DFT results

When Pt2PdAl (Fmmm) is calculated with MACE-MPA-0 (machine-learned potential) (remark: without LO-TO splitting), the ω_max(Γ) is 298 cm⁻¹.

When Mg3Sr3As4P2 (P-62m) is calculated with PET-OMAD-S (machine-learned potential) (remark: doubtful: the cells may differ in a second way, such as a distortion that only some of them made, so their differences needn't come from the stated change; without LO-TO splitting), the ω_max(Γ) is 393 cm⁻¹.

We ran PBEsol on Li2HgSiTe4 (I-42m) (remark: without LO-TO splitting) and found that its ω_max(Γ) is 374 cm⁻¹.

When 1T-PdSe2 (P-3m1) (at 2 GPa) is calculated with HSE06+D3(BJ) (remark: without LO-TO splitting), the ω_max(Γ) is 253 cm⁻¹. When PdSe2 (orthorhombic puckered pentagonal layered, Pbca) at ambient pressure is measured, the highest zone-centre phonon is 271.5 cm⁻¹ (300 K, Raman).